First-principles data

KIrS2 (P-3m1) (cell parameters taken from KIrSe2) was studied in r2SCAN meta-GGA, where its mean nearest-neighbour distance equals 2.699 Å and its average distance from the S site to its 3 nearest neighbors equals 2.481 Å.
TiCr5 (C2/m) (-2.4% biaxial strain in the (010) plane) was studied in HSE06 hybrid DFT, where its computed energy gap equals 0.00 eV.
Within EAM (force field), TaPt2Ni (I4/mmm) (remark: doubtful: it relaxed to a cell whose proportions differ from the given one's by over 8%; without LO-TO splitting) is found to have a highest-frequency Γ mode without LO–TO splitting of 213 cm-1.
Within GGA-PBEsol, ordered Sc0.5Al0.5N (I41/amd) (-4.5% (110) biaxial strain) is found to have a lowest zone-centre optic mode frequency (negative when imaginary) of 106.5 cm-1.
NaTaOCl4 (C2) (-2.4% (100) biaxial strain) was studied in rVV10, where its relative change in the (100) interplanar spacing equals 1.558 %.
Within PET-OMAD-S (machine-learned potential), PbCdSnTe3 (P3m1) is found to have a lowest zone-centre optic mode frequency (negative when imaginary) of 51.09 cm-1.
SrCaNCl (P63mc) was studied in DD-PBE0, where its computed energy gap equals 3.93 eV.
Within r2SCAN meta-GGA, FrAgCuPo2 (I-4m2) is found to have a theoretical density of 7.961 g/cm3, a mean nearest-neighbour distance of 3.069 Å, a lattice parameter a of 4.454 Å, a unit-cell parameter c of 17.08 Å and an average distance from the Ag site to its 8 nearest neighbors of 2.988 Å.
MgCuZn2 (I-4m2) was studied in GGA-PBEsol, where its V/N equals 14.2 Å³ per atom.
Within GGA-PBEsol, Cs2Mg2Au2SeS3 (Cm) is found to have an isotropic aggregate VS of 1.358 km/s and a Debye temperature from elastic wave velocities of 151.0 K.
Within MACE-MPA-0 (machine-learned potential), BaRh2As (R-3m) is found to have a G_VRH of 30.74 GPa, a Young's modulus (Voigt–Reuss–Hill average) of 81.37 GPa, a C11 of 165.2 GPa, a C12 of 88.32 GPa, a C13 of 38.99 GPa and a C33 of 87.94 GPa.
lithium oxide (Li2O) (Fm-3m) (+1.6% (110) biaxial strain) was studied in r2SCAN meta-GGA, where its V/N equals 8.2 Å³ per atom. In experiments on unstrained Li2O (Fm-3m), the volume is 8.26 Å³/atom (diffraction).
In3Ga (Pm-3m) was studied in r²SCAN+D3(BJ)-ATM, where its enthalpy of formation equals 0.08 eV per atom.
Within PET-OMat-S (machine-learned potential), Ti2NbSi2 (P4/mbm) is found to have an enthalpy of formation of -0.76 eV per atom.
Within r2SCAN meta-GGA, Cd3MgSeTe3 (R3m) is found to have a theoretical density of 5.159 g/cm3, a mean nearest-neighbour distance of 2.741 Å, a lattice parameter a of 4.549 Å, a unit-cell parameter c of 44.36 Å and an average distance from the Mg site to its 4 nearest neighbors of 2.733 Å.
Within GGA-PBEsol, CdBe3Te4 (Pmm2) is found to have a G_VRH of 30.20 GPa, a Young's modulus (Voigt–Reuss–Hill average) of 76.43 GPa, a Poisson's ratio (Hill) of 0.266, an isotropic aggregate VP of 4.158 km/s and an isotropic aggregate VS of 2.350 km/s.
Within r2SCAN meta-GGA, Ca2ZnPtN (P4/mmm) is found to have a C33 of 174.1 GPa, a C44 of 45.15 GPa, an orientationally averaged unscreened plasma frequency of 4.409 eV, a Drude plasma frequency for light polarized in the basal plane of 4.186 eV, a Drude plasma energy ħω_p along the c axis of 4.822 eV and a ρ × λ (directional average) of 14.91 10⁻¹⁶ Ω m².
Within LAK, BaLa3Pd (Pm-3m) (cell parameters taken from BaSr3Pd) is found to have a computed energy gap of 0.00 eV.
Within GGA-PBEsol, Cu2MnSiSe4 (Fmm2) is found to have an enthalpy of formation of -0.29 eV per atom.
Sr3Ca3SnS8 (R-3m) was studied in r²SCAN+D3(BJ)-ATM, where its directional harmonic mean hole mass ⟨1/mh*⟩⁻¹ equals 0.625 m_0.
SrMg2CuGa (I4mm) was studied in PET-OMAD-S (machine-learned potential), where its enthalpy of formation equals -0.19 eV per atom.
Within r²SCAN+D3(BJ), W2Mo2SeS7 (P1) is found to have a theoretical density of 6.537 g/cm3, a mean nearest-neighbour distance of 2.409 Å, a lattice parameter a of 6.373 Å, a b-axis length of 6.373 Å, a unit-cell parameter c of 6.497 Å and an avg. distance from Se to its 3 NNs of 2.524 Å.
BiSbSeTe2 (P2/m) (-0.75% uniaxial strain along [010]) was studied in r²SCAN+D3(BJ), where its lowest zone-centre optic mode frequency (negative when imaginary) equals 40.16 cm-1.
Ga7P4As3 (R3m) was studied in mBEEF (remark: doubtful: it includes the strain energy of another functional's geometry), where its enthalpy of formation equals -0.44 eV per atom.
Ba2TiFeO6 (Fm-3m) was studied in PET-OMat-S (machine-learned potential), where its lowest zone-centre optic mode frequency (negative when imaginary) equals 121.2 cm-1.
Sn2Ge3 (R3m) was studied in optB86b-vdW, where its electronic density of states near the Fermi level (within about 0.2 eV) equals 0.059 states/eV per atom.
Within B1WC, cesium lithium sulfate (CsLiSO4) (F-43m) is found to have a computed direct gap Eg,dir of 7.049 eV.
Within PET-OMAD-S+D3(BJ) (machine-learned potential), Ga3NP2 (C222) is found to have an enthalpy of formation of -0.33 eV per atom.
ScNi (Pm-3m) was studied in DFT-LDA (remark: without LO-TO splitting), where its highest-frequency Γ mode without LO–TO splitting equals 203 cm-1.
SnSi5 (I-4m2) (+1.5% uniaxial strain along [001]) was studied in GGA-PBEsol, where its V/N equals 22.2 Å³ per atom.
Ga2Al2N3Sb (C2) was studied in r2SCAN meta-GGA, where its enthalpy of formation equals -0.43 eV per atom.
Cu3BiS2Te2 (Cmm2) was studied in r2SCAN meta-GGA, where its electronic density of states near the Fermi level (within about 0.2 eV) equals 0.357 states/eV per atom.